At the hybrid DFT (HSE06) level, CoNi4Al5 [P3m1] (-3.6% biaxial strain in the (0001) plane) shows a theoretical VBM–CBM gap of 0.00 eV. According to DFT (r2SCAN), W2MoCrN4 [P-62m] (remark: doubtful) has a volume per atom of 9.7 Å³ per atom. At the PET-OMat-S (machine-learned potential) level, Ni5CdAs [#123] shows a formation energy per atom of -0.04 eV atom⁻¹. According to DFT (PBEsol), Y2ScAlO6 [#148] (-0.8% [0001] uniaxial strain) has an E_strained − E_unstrained of 0.608 meV atom⁻¹ and a uniaxial stress (+ tensile, − compressive) of -1.872 GPa. According to MACE-MPA-0 (machine-learned potential), Sc5Pb3 [#193] has a volume per atom of 24.8 Å³ per atom. As measured, Sc5Pb3 (P63/mcm) has a volume of 23.90 Å³/atom (diffraction). At the AM05 level, Os4Pt5 [I4/mmm] (remark: doubtful: it includes the strain energy of another functional's geometry) shows a formation energy per atom of 0.08 eV atom⁻¹. According to DFT (PBEsol), Fe6Cu3PdNi2 [#123] has a volume per atom of 11.5 Å³ per atom. According to rVV10, BaVMnP2 [#119] (remark: doubtful) has a K0 of 60 GPa.